Calculations on YNi4Zn8 (I4/mmm) with DFT-r2SCAN yield a mean atomic volume of 13.7 Å³ per atom. With DFT-r2SCAN, we obtain for Bi5CoFe4O15 (R3c) a mean atomic volume of 12.2 Å³ per atom. Calculations on MgSn(BO3)2 (R-3) with r2SCAN+U yield a mean atomic volume of 9.6 Å³ per atom. As measured, MgSn(BO3)2 (R-3) has a volume of 9.55 Å³/atom (diffraction). With HSEsol, we obtain for BiCu8Mg4Ge4Te15 (Cm) a mean atomic volume of 27.8 Å³ per atom. With DFT-PBEsol, we obtain for ScNb2Al4 (I4/mmm) a mean atomic volume of 17.5 Å³ per atom. Calculations on BiZn24V15O64 (Cm) with DFT-r2SCAN yield a mean atomic volume of 11.2 Å³ per atom. With DFT-r2SCAN, we obtain for Y2NiZn (Fm-3m) a mean atomic volume of 20.8 Å³ per atom. Calculations on BeSnSb2 (I-42d) with HSEsol yield a mean atomic volume of 27.2 Å³ per atom. With r2SCAN+rVV10, we obtain for AgGaP2Se6 (Pbca) a mean atomic volume of 25.7 Å³ per atom. Measurements on AgGaP2Se6 (Pbca) find a volume of 25.56 Å³/atom (diffraction). With r2SCAN+rVV10, we obtain for BaSn2Bi (Cm) a mean atomic volume of 32.4 Å³ per atom. With HSE06+D3, we obtain for Ba2Bi2O5 (P2_1/c) a mean atomic volume of 17.8 Å³ per atom. Calculations on Ta2BeSi (P2_1/m) with DFT-r2SCAN yield a mean atomic volume of 13.9 Å³ per atom. Calculations on CdBiSb (P1) with r2SCAN+rVV10 yield a mean atomic volume of 28.9 Å³ per atom. With DFT-r2SCAN, we obtain for TcFe3Al2 (Cmmm) a mean atomic volume of 13.0 Å³ per atom. Calculations on CuAlGeS4 (I-4) with r2SCAN+rVV10 yield a mean atomic volume of 20.0 Å³ per atom. Calculations on BiAl(BO3)2 (C2) with HSEsol yield a mean atomic volume of 13.7 Å³ per atom.